Computed values

- ScVAlAs [Pm]: PET-MAD-S 1.6 (machine-learned potential) volume 16.6 Å³/atom
- ordered Mg₀.₅Zn₀.₅S₀.₅Se₀.₅ [Pm], superlattice with 1/1 periodicity: PET-MAD-S 1.6 (machine-learned potential) volume 22.8 Å³/atom
- CoPdNi [P3m1]: PET-OMat-S (machine-learned potential) volume 12.5 Å³/atom
- PrSbTe [P4/nmm]: PET-OMat-S (machine-learned potential) volume 30.7 Å³/atom
- VGeSi [F222]: DFT (PBE) volume 13.8 Å³/atom
- MoReS2TeSe [Pm], 1 + 1 superlattice: PBE+D3(BJ) volume 19.1 Å³/atom
- PbFCl-type BaFBr: PET-MAD-S 1.6 (machine-learned potential) volume 25.5 Å³/atom; vs experiment: volume = 25.20 Å³/atom (diffraction)
- MgCdHg4Se6 [C2], 2 + 2 superlattice: MACE-MPA-0 (machine-learned potential) (remark: doubtful: it relaxed to a cell whose proportions differ from the given one's by over 8%) volume 29.0 Å³/atom